Measurements on CdTiO3 (Pnma) find a band gap of 2.8 eV (powder, diffuse reflectance). HSEsol predicts that ferroelectric perovskite cadmium titanate [Pna21, no. 33] has a theoretical bandgap of 3.9 eV.